Simulation summary

| crystal | symmetry | system | method | remark | volume per atom [A^3/atom] | experimental value |
|---|---|---|---|---|---|---|
| Mg2GeO4 | P-3m1 | +0.8% uniaxial strain along [11-20] | r2SCAN meta-GGA | - | 11 | unstrained Mg2GeO4 (Fd-3m): volume = 10.01 Å³/atom (diffraction) |
| rhombohedral SnGePb8 | R3m, no. 160 | - | DFT (PBE) | - | 41 | - |
| trigonal TaSi4C3Ge2 | P3m1, no. 156 | P = 2 GPa | GFN1-xTB (tight binding) | - | 14 | - |
| VAlCSi | R3m | - | PET-OMat-S (machine-learned potential) | - | 12 | - |
| orthorhombic In4Se3 | Pnnm, no. 58 | (001) in-plane biaxial strain of +1.2% | DFT (PBEsol) | - | 27 | - |
| trigonal GeSiO4 | P321, no. 150 | (0001) in-plane biaxial strain of -0.8% | rigid-ion Morse (force field) | - | 18 | - |
| rhombohedral Al | R-3m, no. 166 | - | DFT (PBEsol) | - | 23 | Al (Fm-3m): volume = 16.41 Å³/atom (diffraction) |
| ideal beta-cristobalite GeO2 | Fd-3m, no. 227 | (110) in-plane biaxial strain of +1% | PET-OMat-S (machine-learned potential) | - | 21 | unstrained GeO2 (P42/mnm): volume = 9.21 Å³/atom (diffraction) |
| cubic FeF3 | Pm-3m, no. 221 | (001) in-plane biaxial strain of +0.8% | DFT (PBEsol) | - | 15 | unstrained FeF3 (R-3c): volume = 12.98 Å³/atom (diffraction) |
| NaBiHf2O6 | I-42m | - | MACE-MPA-0+D3(BJ) (machine-learned potential) | - | 13 | - |
| monoclinic InGaAl2P4 | Pm, no. 6 | - | PET-MAD-S 1.6 (machine-learned potential) | - | 22 | - |
| hexagonal WP | P-6m2, no. 187 | (0001) in-plane biaxial strain of -1.5% | DFT (PBE) | - | 14 | unstrained WP (Pnma): volume = 14.39 Å³/atom (diffraction) |
| wurtzite CuI | P63mc, no. 186 | - | AM05 | - | 27 | volume = 28.51 Å³/atom (diffraction) |
| tetragonal NdSn2Pb | P4/mmm, no. 123 | - | PET-OMat-S (machine-learned potential) | - | 28 | - |
| orthorhombic WCoCuAl | Pmm2, no. 25 | - | r2SCAN meta-GGA | - | 13 | - |
| Si3P4 | P63/m | - | DFT (PBE) | - | 22 | - |
| tetragonal Fe2Co5 | I4/mmm, no. 139 | (001) in-plane biaxial strain of -1.5% | DFT-LDA | doubtful | 10 | - |
| tausonite (SrTiO3) | - | (001) in-plane biaxial strain of +1% | PET-MAD-S 1.6 (machine-learned potential) | - | 12 | unstrained SrTiO3 (Pm-3m): volume = 11.85 Å³/atom (diffraction) |
| orthorhombic WMoO6 | Pmm2, no. 25 | - | vdW-DF2 | - | 15 | - |
| tetragonal Mg7La | P4/mmm, no. 123 | (001) in-plane biaxial strain of -2% | DFT (PBEsol) | - | 24 | - |
| trigonal TiMoCN | P3m1, no. 156 | uniaxial [0001] strain of +1% | DFT (PBEsol) | - | 10 | - |
| monoclinic PbGe9 | C2, no. 5 | - | DFT (PBEsol) | - | 20 | - |
| awaruite (FeNi3) | - | - | DFT-LDA | - | 10 | volume = 11.14 Å³/atom (diffraction) |
| hexagonal LaSb2As3 | P-6m2, no. 187 | (10-10) in-plane biaxial strain of -0.75% | r2SCAN meta-GGA | - | 26 | - |